HSE06 gives WGe2 (I4/mmm, #139) (+2.4% biaxial strain in the (110) plane) a volume of 16 Å³/atom.

PBEsol gives InCdPt10 (Cmmm, #65) (-0.8% biaxial strain in the (001) plane) a volume of 15 Å³/atom.

r2SCAN gives ordered Sn0.5Ge0.5Pb2 (Cm, #8) a volume of 37 Å³/atom.

r2SCAN gives UAsTe (P4/nmm) a volume of 26 Å³/atom. When it is measured, the volume is 25.36 Å³/atom (diffraction).

SevenNet-0 (machine-learned potential) predicts that Mg3Y4Co2 (P2/m) has a volume of 24 Å³/atom.

r2SCAN gives gamma-SnCu3 a volume of 14 Å³/atom. Measurements on SnCu3 (Cmcm) find a volume of 14.29 Å³/atom (293 K, diffraction).

PET-OMat-S (machine-learned potential) predicts that Cu6Co (R-3, #148) has a volume of 12 Å³/atom.

SevenNet-l3i5 (machine-learned potential) predicts that Mo4Cr2Ta3 (P-3m1, #164) (+2.25% uniaxial strain along [1-100]) has a volume of 16 Å³/atom.

PBEsol predicts that Co8MoWNb2 (P3m1, #156) has a volume of 12 Å³/atom.

PET-OMat-S (machine-learned potential) predicts that AuPt4Tb (F-43m, #216) has a volume of 18 Å³/atom.

PET-OMat-S+D3(BJ) (machine-learned potential) predicts that RuO4 (C2/c, #15) (+2% biaxial strain in the (001) plane) has a volume of 16 Å³/atom.

HSE06 gives HfCo5 (F-43m) a volume of 13 Å³/atom.

r2SCAN predicts that IrRbCsCl4Br2 (I-4m2, #119) (+3.6% biaxial strain in the (001) plane) has a volume of 31 Å³/atom.

optB86b-vdW gives ordered MnIn0.5Al0.5 (P4/mmm, #123) a volume of 15 Å³/atom.

r2SCAN gives Al7Cu2Nb2Ta (Cm, #8) a volume of 15 Å³/atom.

r2SCAN predicts that Hg2Cd2Te3S (P1, #1) (-1% uniaxial strain along [001]) has a volume of 33 Å³/atom.

r2SCAN predicts that IrPtBaSi2 (I-4m2, #119) has a volume of 21 Å³/atom.

PET-OMAD-S (machine-learned potential) predicts that Sn2Cu2Te3 (P2_1/c, #14) (at 4 GPa) has a volume of 22 Å³/atom.

PBEsol predicts that Mg8Cd2Se3STe6 (Pm, #6) has a volume of 30 Å³/atom.

r2SCAN gives Be3Pb3S2Se4 (Cm, #8) a volume of 25 Å³/atom.

EAM (force field) predicts that NiCo3Pt (R3m, #160) (+1.5% uniaxial strain along [010]) has a volume of 12 Å³/atom.

PBEsol gives Ag3AuBa2Ge4 (P-4m2, #115) (at 6 GPa) a volume of 21 Å³/atom.

MACE-MPA-0+D3(BJ) (machine-learned potential) gives γ-glycine (C2H5NO2) (at 4 GPa) a volume of 7 Å³/atom. In experiments on C2H5NO2 (P32) at ambient pressure, the volume is 7.79 Å³/atom (173 K, diffraction).

r2SCAN gives TaTi5Co2 (P-4m2) a volume of 15 Å³/atom.

HSE06 predicts that Al6N5As (R3) (+1% biaxial strain in the (0001) plane) has a volume of 12 Å³/atom.

r2SCAN predicts that AlPdGd (Pnma, #62) has a volume of 20 Å³/atom.

r2SCAN gives W3VO8 (Immm, #71) (-2.4% uniaxial strain along [001]) a volume of 11 Å³/atom.

LDA predicts that stannite CdCu2SiTe4 (I-42m, #121) (-1.5% biaxial strain in the (100) plane) has a volume of 27 Å³/atom.

PBEsol predicts that MnGaGe (P4/nmm) has a volume of 14 Å³/atom.

r2SCAN gives MoW4TaAs6 (P3m1, #156) (-1.6% uniaxial strain along [0001]) a volume of 18 Å³/atom.

r2SCAN+rVV10 predicts that SnTaMoS6 (Cm, #8) has a volume of 20 Å³/atom.

HSE06 gives ordered Mg0.5Hg0.5Te (Pmn2_1, #31) (-1.5% uniaxial strain along [010]) a volume of 34 Å³/atom.